According to PBE0@PBE, AlBN2 (space group P-4m2) has a calculated largest gap near E<sub>F</sub> of 5.079 eV and a calculated energy gap between occupied and unoccupied states of 5.079 eV. According to HSEsol, substitutional Cd on the Al site (Cd<sub>Al</sub>) in AlB<sub>2</sub>N<sub>3</sub> (space group No. 119) (1-in-5 replacement) has a calculated largest gap near E<sub>F</sub> of 3.568 eV, a calculated energy gap between occupied and unoccupied states of 0.000 eV, a net μ<sub>spin</sub> per cell of 1 Bohr magnetons and a maximum site-projected spin moment of 0.132 Bohr magnetons. According to PBEsol+D3(BJ), substitutional Se on the P site (Se<sub>P</sub>) in trimagnesium diphosphide (space group No. 224) (doped with 6.25% selenium) has a calculated largest gap near E<sub>F</sub> of 0.753 eV and a calculated energy gap between occupied and unoccupied states of 0.000 eV. As measured, undoped Mg3P2 (Ia-3) has a band gap of 1.6 eV (approximate value). According to PBEsol, a neutral interstitial Cu atom (Cu<sub>i</sub>) in βII-trilithium vanadate (32 atoms/cell) has a calculated largest gap near E<sub>F</sub> of 1.940 eV and a calculated energy gap between occupied and unoccupied states of 0.000 eV. Experiment gives undoped Li3VO4 (Pmn21) an optical gap of 3.87 eV (single crystal, UV-visible transmission edge). At the PBEsol level, GaAl<sub>4</sub>P<sub>2</sub>Sb<sub>3</sub> (space group No. 8) shows a calculated largest gap near E<sub>F</sub> of 0.235 eV and a calculated energy gap between occupied and unoccupied states of 0.235 eV. At the r²SCAN level, a neutral Cu vacancy in Cu2O (space group Pn-3m) (24-atom cell) shows a calculated largest gap near E<sub>F</sub> of 0.835 eV and a calculated energy gap between occupied and unoccupied states of 0.000 eV. In the lab, undoped Cu2O (cuprite, cubic Pn-3m) shows an optical gap of 2.0 eV (single crystal, 300 K, Cu K-edge RIXS). At the r2SCAN+rVV10 level, a neutral Ge-on-Si antisite (site 2 of 5) in Si5GeN8 (space group Pm) (42-atom cell) shows a calculated largest gap near E<sub>F</sub> of 4.359 eV and a calculated energy gap between occupied and unoccupied states of 4.359 eV. At the HSE06 level, Mg<sub>16</sub>O<sub>15</sub>N (space group No. 229) shows a calculated largest gap near E<sub>F</sub> of 4.488 eV, a calculated energy gap between occupied and unoccupied states of 0.927 eV and a maximum site-projected spin moment of 0.525 Bohr magnetons. At the PBE0@PBE level, substitutional C on the Ge site (C<sub>Ge</sub>) (next to 2 Si and 2 Sn) in SnSi<sub>3</sub>Ge<sub>4</sub> (space group No. 25) (1-in-16 replacement) shows a calculated largest gap near E<sub>F</sub> of 1.287 eV and a calculated energy gap between occupied and unoccupied states of 1.287 eV. At the B3LYP level, In<sub>2</sub>Ga<sub>2</sub>SSe<sub>3</sub> (space group No. 156) shows a calculated largest gap near E<sub>F</sub> of 1.697 eV and a calculated energy gap between occupied and unoccupied states of 1.697 eV. At the HSE06 level, rutile (titanium(IV) oxide) shows a calculated largest gap near E<sub>F</sub> of 3.376 eV and a calculated energy gap between occupied and unoccupied states of 3.376 eV. As measured, TiO2 (P42/mnm) has a band gap of 3.0 eV (rutile). At the optB88-vdW level, a neutral Cl vacancy in Cu3TeS3Cl (space group R3m) (32-atom cell) shows a calculated largest gap near E<sub>F</sub> of 0.649 eV and a calculated energy gap between occupied and unoccupied states of 0.000 eV. At the HSE06 level, PdSeS (space group No. 14) shows a calculated largest gap near E<sub>F</sub> of 0.875 eV and a calculated energy gap between occupied and unoccupied states of 0.875 eV. Experiment gives PdSeS (alloy, Pbca) a band gap of 0.65 eV. According to HSE06@PBE, SnSiO<sub>4</sub> (space group No. 65) has a calculated largest gap near E<sub>F</sub> of 4.040 eV and a calculated energy gap between occupied and unoccupied states of 4.040 eV. At the PBEsol level, a neutral N interstitial in YSc2In3N6 (space group P3m1) (36-atom cell) (remark: doubtful: the moment doesn't fit the electron count, so bands are partly filled on this k-mesh) shows a calculated largest gap near E<sub>F</sub> of 0.533 eV and a calculated energy gap between occupied and unoccupied states of 0.000 eV. At the HSE06 level, Pt on the Pd site in vacancy-ordered double perovskite Cs2PdI6 (1 in 4) shows a calculated largest gap near E<sub>F</sub> of 0.489 eV and a calculated energy gap between occupied and unoccupied states of 0.489 eV.